LiPdGa2 (Fm-3m): calculated and measured properties

Volume. Calculations give 13.95 Å³/atom with revTPSS, 14.31 Å³/atom with PET-MAD-S 1.6 (machine-learned potential), 14.05 Å³/atom with PET-OMAD-S (machine-learned potential), 14.76 Å³/atom with MACE-MPA-0 (machine-learned potential), 14.24 Å³/atom with DFT (r2SCAN), 14.01 Å³/atom with AM05, 17.23 Å³/atom with vdW-DF2, 13.65 Å³/atom with DFT (LDA), 14.04 Å³/atom with SG4, 14.07 Å³/atom with r2SCAN+rVV10, 14.07 Å³/atom with MS2, 14.07 Å³/atom with DFT-PBEsol, 14.8 Å³/atom with DFT-PBE and 14.35 Å³/atom with WC. In the lab it is 13.87 Å³/atom (diffraction).

Lattice constant a. Calculations give 6.108 Å with DFT (r2SCAN), 6.187 Å with DFT-PBE and 6.084 Å with DFT-PBEsol. Experiment gives 6.055 Å (diffraction).